Calculated properties

formula  symmetry  theory  bulk modulus K at the HSE06 level [GPa]  shear modulus (HSE06) [GPa]  HSE06 Young's modulus [GPa]  lab value
RbNaZn₃O₄  No. 8  DFT-HSE06  86.3  39  101  -
RbLiZn₃O₄  No. 8  DFT-HSE06  90.3  44  115  -
gamma-Fe₂WO₆  -  DFT-HSE06  208  77.3  206  -
beta-NaFeO2-type MgSiN₂  -  DFT-HSE06  188.5  114  285  bulk modulus 184 GPa (powder), shear modulus 113 GPa (powder), Young's modulus 281 GPa (powder)